First-principles data

La2YAlO6 in P4/mmm was studied in LAK, where its calculated minimum direct energy gap equals 2.414 eV.
K2ZnZrO4 in F-43m (at 3 GPa) was studied in PBEsol+U, where its volume equals 19.9 A^3/atom.
LaScO3 in P3m1 (on the lattice of LaLuO3) was studied in PBEsol (remark: without LO-TO splitting), where its maximum zone-center phonon frequency (no LO-TO splitting) equals 574 cm⁻¹.
ordered Cd<sub>0.75</sub>Zn<sub>0.25</sub>Te in No. 8 was studied in HSE06@PBE, where its calculated band gap equals 1.39 eV.
AlGa<sub>3</sub>P<sub>3</sub>N in No. 160 was studied in PET-OMAD-S (machine-learned potential), where its lowest zone-centre optic mode frequency (negative when imaginary) equals 109.1 cm⁻¹.
Within PET-OMat-S (machine-learned potential), GeSiN<sub>2</sub>O in No. 8 (ε<sub>biax</sub> = -1.5% in the (001) plane, all other strains zero) is found to have a lowest zone-centre optic mode frequency (negative when imaginary) of 204.1 cm⁻¹.
L12 TiCo<sub>3</sub> was studied in PW91 (remark: doubtful), where its average electron speed at the Fermi level equals 2.372 10⁵ m/s.
Ti<sub>2</sub>VS<sub>4</sub>Se<sub>2</sub> in No. 156 was studied in LDA (remark: doubtful: it includes the strain energy of another functional's geometry), where its heat of formation equals -1.20 eV/atom.
V<sub>3</sub>Mn<sub>3</sub>Sn<sub>2</sub> in No. 6 (uniaxial strain ∥ [010]: +1%) was studied in PBEsol (remark: doubtful), where its magnetization M equals 0.49 μ_B/atom.
ordered Cu<sub>2</sub>Sb<sub>0.5</sub>As<sub>0.5</sub> in No. 99 (under biaxial strain of +1.5% in the (001) plane) was studied in PBE+D3(BJ), where its calculated band gap equals 0.00 eV.
Lu<sub>4</sub>PdGe<sub>8</sub> in No. 25 (at p = 10 GPa) was studied in CHGNet 0.3.0 (machine-learned potential), where its volume equals 18.2 A^3/atom.
Within PBE, SiNb2N3 in P-3m1 (-1.2% biaxial strain in the (0001) plane) is found to have a density of states within about 0.4 eV of the Fermi energy of 0.319 states/eV per atom, a strain energy per atom of 5.950 meV atom⁻¹ and an average in-plane stress (tensile positive) of -8.037 GPa.
Lu2GaScO6 in P-6m2 (+3% shear strain between [11-20] and [1-100]) was studied in LDA, where its directionally averaged hole effective mass (harmonic mean) equals 1.414 m₀, its strain energy per atom equals 2.351 meV atom⁻¹ and its shear stress τ equals 2.064 GPa.
Within r2SCAN+D3(BJ), ordered SnS<sub>0.5</sub>Se<sub>1.5</sub> in No. 164 (under biaxial strain of -1% in the (0001) plane) is found to have an a of 3.747 Å, a lattice parameter c of 24.80 Å, a theoretical density of 5.578 g/cm3, a mean nearest-neighbor separation of 2.659 Å, a smallest first-neighbour distance of sulfur of 2.598 Å and a largest S–ligand distance in the first coordination shell of 2.598 Å.
Measurements on H2CdO2 (P-3m1) find a band gap of 4.45 eV (nanostructure, 40 nm, optical absorption). Within GW (G0W0@PBE), H<sub>2</sub>CdO<sub>2</sub> in No. 8 is found to have a calculated band gap of 3.26 eV.
hexagonal-diamond Ge in P63/mmc was studied in PBEsol, where its second-order elastic constant C<sub>44</sub> equals 37.74 GPa.
In the lab, HgSe (F-43m) shows a volume of 28.07 Å³/atom (diffraction). zinc-blende HgSe in F-43m was studied in PBE+D4, where its volume equals 29.6 A^3/atom.
CuZnS<sub>2</sub> in No. 115 (under biaxial strain of +2% in the (110) plane) was studied in PBE, where its density of states within about 0.2 eV of the Fermi energy equals 0.653 states/eV per atom, its average electron speed at the Fermi level equals 3.202 10⁵ m/s, its strain energy per atom equals 2.826 meV atom⁻¹ and its average in-plane stress (tensile positive) equals 1.316 GPa.
Experiment gives Zr0.5Ti0.5O2 (alloy, Pbcn) a band gap of 3.65 eV (diffuse reflectance at room temperature). Within WC, ordered Zr<sub>0.5</sub>Ti<sub>0.5</sub>O<sub>2</sub> in No. 115 is found to have a calculated minimum direct energy gap of 2.446 eV.
In the lab, unstrained Mo3Ir (Pm-3n) shows a band gap of 0 eV (a metal, no gap). Within PBE, Mo3Ir in Pm-3n (+1.2% biaxial strain in the (001) plane) is found to have a calculated band gap of 0.00 eV.
hexagonal K<sub>3</sub>Bi in No. 194 was studied in LDA, where its G<sub>VRH</sub> equals 7.97 GPa, its polycrystalline Young's modulus (Hill) equals 20.40 GPa, its second-order elastic constant C<sub>11</sub> equals 30.10 GPa, its second-order elastic constant C<sub>12</sub> equals 13.21 GPa, its second-order elastic constant C<sub>13</sub> equals 5.00 GPa and its second-order elastic constant C<sub>33</sub> equals 32.87 GPa.
In experiments on unstrained PbTiO3 (P4mm), the static permittivity is 200 (ceramic, approximate). tetragonal PbTiO<sub>3</sub> in No. 99 (uniaxial strain ∥ [001]: +1.6%) was studied in PBE, where its ε<sub>s</sub> equals 31.1.
Within PBEsol, calcio-olivine (Ca<sub>2</sub>SiO<sub>4</sub>) (under biaxial strain of +1% in the (100) plane) is found to have a directionally averaged hole effective mass (harmonic mean) of 3.495 m₀, a strain energy per atom of 1.320 meV atom⁻¹ and an average in-plane stress (tensile positive) of 1.692 GPa.
Cs<sub>2</sub>Sn<sub>2</sub>Cl<sub>3</sub>Br<sub>3</sub> in No. 47 was studied in r2SCAN, where its directionally averaged hole effective mass (harmonic mean) equals 0.089 m₀.
SrCaTi<sub>2</sub>O<sub>6</sub> in No. 99 (under biaxial strain of +3.6% in the (001) plane) was studied in LDA (remark: doubtful), where its directionally averaged hole effective mass (harmonic mean) equals 1.202 m₀.
Within r2SCAN, Ag<sub>3</sub>Ni<sub>2</sub>In in No. 187 (under biaxial strain of -1% in the (0001) plane) is found to have a calculated band gap of 0.00 eV.
Measurements on ZnO (P63mc) find a volume of 11.90 Å³/atom (293 K, diffraction). Within PBE, body-centered tetragonal ZnO is found to have a volume of 13.0 A^3/atom.
Within GW (G0W0@PBEsol), Zn2SSe in P3m1 is found to have a calculated band gap of 2.61 eV.
In the lab, unstrained RbScO2 (β, P63/mmc) shows a = 3.25, c = 12.79 Å (X-ray diffraction). RbScO2 in P63/mmc (-1.5% biaxial strain in the (0001) plane) was studied in PBE, where its a equals 3.236 Å, its lattice parameter c equals 12.95 Å, its theoretical density equals 4.595 g/cm3, its mean nearest-neighbor separation equals 2.335 Å, its smallest first-neighbour distance of oxygen equals 2.166 Å and its largest O–ligand distance in the first coordination shell equals 2.166 Å.
Within PET-OMat-S (machine-learned potential), HfC in No. 186 (remark: without LO-TO splitting) is found to have a maximum zone-center phonon frequency (no LO-TO splitting) of 633 cm⁻¹.
Within PBEsol, SrZn2Ge2 in I4/mmm is found to have a density of states within about 0.2 eV of the Fermi energy of 0.230 states/eV per atom.
In<sub>2</sub>GaAs<sub>2</sub>Sb in No. 156 was studied in r2SCAN, where its density of states within about 0.2 eV of the Fermi energy equals 0.042 states/eV per atom.